With HSE06, we obtain for orthorhombic K2MnS2 (space group Ibam, no. 72) (remark: not the ground state) a theoretical widest band gap in the vicinity of the Fermi level of 2.917 eV, a theoretical HOMO-LUMO energy gap ΔE_HL of 2.917 eV and a maximum spin magnetic moment on a single atom of 4.294 Bohr magnetons. In experiments on K2MnS2 (Ibam), the ordered moment is 2.279 μB (orthorhombic K2MnS2 type, single crystal, for Mn, 4 K, single-crystal neutron diffraction).